Calculated properties

Within r²SCAN, PtNi3GeSi3 (R3, no. 146) is found to have a lattice constant a of 6.493 angstrom and a length of lattice vector c of 8.163 angstrom.
Ni substituting for Au in Pd9Au2Ag (P4/mmm) (1 in 4) was studied in PBEsol, where its lattice constant a equals 3.904 angstrom, its length of lattice vector c equals 11.69 angstrom, its average bond length at the dopant site (12 nearest neighbors) equals 2.717 angstrom and its atomic volume change ΔΩ/Ω0 equals -1.540 %.
Within HSE06, the Na_Ta defect in M'-type YTaO4 (25% Na substitution) is found to have a lattice constant a of 5.041 angstrom, a cell length b of 5.564 angstrom, a length of lattice vector c of 5.441 angstrom, an average bond length at the dopant site (6 nearest neighbors) of 2.252 angstrom and an atomic volume change ΔΩ/Ω0 of 3.250 %.
Within r²SCAN, MgIr2In (Fm-3m, no. 225) is found to have a lattice constant a of 6.314 angstrom, a ρ of 13.81 g/cm3, a mean nearest-neighbour distance of 2.734 angstrom and a shortest interatomic distance d_min of 2.734 angstrom.
Pd2InS3 (P-3m1, no. 164) was studied in r²SCAN, where its lattice constant a equals 7.187 angstrom and its length of lattice vector c equals 5.099 angstrom.
KAuC2 (P4_2/mmc, no. 131) was studied in HSE06, where its lattice constant a equals 5.164 angstrom, its length of lattice vector c equals 7.819 angstrom, its ρ equals 4.143 g/cm3, its mean nearest-neighbour distance equals 1.933 angstrom and its mean separation ⟨d⟩ between gold and its 2 closest neighbors equals 1.965 angstrom.
Within r²SCAN, TaNbCo5Ni (P4/mmm) is found to have a lattice constant a of 3.630 angstrom and a length of lattice vector c of 7.115 angstrom.
Within PBEsol, Fe6Co3PtNi2 (P4/mmm) is found to have a lattice constant a of 2.646 angstrom and a length of lattice vector c of 19.51 angstrom.
Within r²SCAN, the Zn_Bi defect in Fr2AgBiCl6 (Fm-3m, no. 225) (1 out of 4) is found to have a lattice constant a of 10.70 angstrom and an atomic volume change ΔΩ/Ω0 of -4.398 %.
Within r²SCAN, CoPt3 (Pm-3m) is found to have a lattice constant a of 3.870 angstrom. In the lab, it shows a = 3.831 Å (diffraction).
The Zn_Pt defect in Hf4PtPd (P4/mmm, no. 123) (1 out of 4) was studied in r²SCAN, where its lattice constant a equals 3.264 angstrom, its length of lattice vector c equals 10.87 angstrom, its average bond length at the dopant site (8 nearest neighbors) equals 2.875 angstrom and its atomic volume change ΔΩ/Ω0 equals 0.254 %.
Nb substituting for Ti (next to 3 Se and 3 Te) in Ti2Pd3Te8Se2 (P3m1) (1 in 6) was studied in r2SCAN+D3(BJ), where its lattice constant a equals 3.890 angstrom, its length of lattice vector c equals 28.70 angstrom, its average bond length at the dopant site (6 nearest neighbors) equals 2.737 angstrom and its atomic volume change ΔΩ/Ω0 equals 0.099 %.
Sc2CuGa2 (C2/m) was studied in r²SCAN, where its lattice constant a equals 9.935 angstrom, its cell length b equals 4.127 angstrom, its length of lattice vector c equals 9.765 angstrom, its ρ equals 5.456 g/cm3, its mean nearest-neighbour distance equals 2.589 angstrom and its conventional-cell β equals 117.1 degrees.
Ba5Sn2Bi (I4/mcm) was studied in r²SCAN, where its lattice constant a equals 9.206 angstrom and its length of lattice vector c equals 16.55 angstrom.
Within r²SCAN, Fe substituting for Cu in Cu2HgSiSe4 (Pmn21) (1 in 8) is found to have a lattice constant a of 8.060 angstrom, a cell length b of 6.821 angstrom, a length of lattice vector c of 6.597 angstrom, an average bond length at the dopant site (4 nearest neighbors) of 2.438 angstrom and an atomic volume change ΔΩ/Ω0 of 0.632 %.
Within PBEsol, NbV2C2 (R-3m, no. 166) is found to have a lattice constant a of 3.004 angstrom, a length of lattice vector c of 20.93 angstrom, a ρ of 6.663 g/cm3, a mean nearest-neighbour distance of 2.046 angstrom and a shortest interatomic distance d_min of 2.003 angstrom.